{"compound": "KCsHCl", "space_group": "P4mm", "system": "-1.2% [001] uniaxial strain", "method": "HSE06@PBE", "calculated band gap [eV]": 3.9}
{"compound": "SnSSe", "space_group": "P2/m", "system": "+3% uniaxial strain along [001]", "method": "PBE+D3", "energy relative to the unstrained cell [meV/atom]": 6.509, "uniaxial stress, positive in tension [GPa]": 2.763}
{"compound": "Fe3Se4", "space_group": "C2/m", "system": "↑↓↑↓ spin stacking of (010) planes", "method": "DFT (PBEsol)", "remark": "doubtful", "net magnetic moment [μB/atom]": 0.0, "experimental value": "Fe3Se4 (ordered NiAs type, C2/m): saturation moment per atom 0.0986 μB"}
{"compound": "Zn3HgS3Se", "space_group": "P3m1", "system": "+3% [1-100] uniaxial strain", "method": "Stillinger-Weber (force field)", "volume [Å³/atom]": 22}
{"compound": "Ge4Si", "space_group": "Imma", "system": "+3% biaxial strain in the (001) plane", "method": "PET-OMat-S (machine-learned potential)", "volume [Å³/atom]": 24}
{"compound": "sudovikovite (PtSe2)", "method": "rev-vdW-DF2", "lattice constant a [Å]": 3.785, "lattice constant c [Å]": 4.971, "density [g/cm³]": 9.505, "mean distance to the nearest neighbour [Å]": 2.539, "experimental value": "a = 3.732, c = 5.072 Å (CdI2 type), density 9.53 g/cm³"}
{"compound": "LiInSeTe", "space_group": "I212121", "system": "+1.5% biaxial strain in the (001) plane", "method": "DFT (PBE)", "lattice constant a [Å]": 6.280, "lattice constant b [Å]": 6.474, "lattice constant c [Å]": 12.09, "density [g/cm³]": 4.438, "mean distance to the nearest neighbour [Å]": 2.671, "shortest distance from Li to its first shell of neighbours [Å]": 2.618}
{"compound": "MgCdS2", "space_group": "P3m1", "method": "WC", "calculated band gap [eV]": 2.0}
{"compound": "IrHfCaSrO6", "space_group": "I-4", "method": "DFT (PBEsol)", "lattice constant a [Å]": 5.563, "lattice constant c [Å]": 8.042, "density [g/cm³]": 7.932, "mean distance to the nearest neighbour [Å]": 2.101, "shortest distance from O to its first shell of neighbours [Å]": 1.990, "longest distance from O to its first shell of neighbours [Å]": 2.044}
{"compound": "delta-GaSe", "space_group": "P63mc", "system": "+4.5% biaxial strain in the (0001) plane", "method": "MACE-MPA-0+D3(BJ) (machine-learned potential)", "volume [Å³/atom]": 26, "experimental value": "unstrained GaSe (P63mc): volume 24.41 Å³/atom (diffraction)"}
{"compound": "SnGeSb4Se8", "space_group": "Cm", "system": "+1.5% biaxial strain in the (010) plane", "method": "DFT (PBEsol)", "volume [Å³/atom]": 28}
{"compound": "PdSr2O3", "space_group": "Immm", "method": "WC", "remark": "without LO-TO splitting", "highest zone-center phonon frequency [cm-1]": 658}
{"compound": "Ti3NbO8", "space_group": "P2/m", "method": "DFT (PBE)", "lattice constant a [Å]": 4.707, "lattice constant b [Å]": 2.983, "lattice constant c [Å]": 9.419, "density [g/cm³]": 4.577, "mean distance to the nearest neighbour [Å]": 1.984, "β of the conventional cell [°]": 90.57}
{"compound": "GeSi2O6", "space_group": "C2", "system": "(010) in-plane biaxial strain of +2.4%", "method": "DFT (PBE)", "energy relative to the unstrained cell [meV/atom]": 4.502, "mean in-plane stress, positive in tension [GPa]": 2.375}
{"compound": "SnZnGe2O4", "space_group": "I4mm", "method": "DFT (LDA)", "lowest optical phonon at the zone centre (negative if imaginary) [cm⁻¹]": 58.90}
{"compound": "GaInSe2Te", "space_group": "Cm", "method": "DFT (LDA)", "remark": "doubtful: it includes the strain energy of another functional's geometry", "formation energy [eV/atom]": -0.3}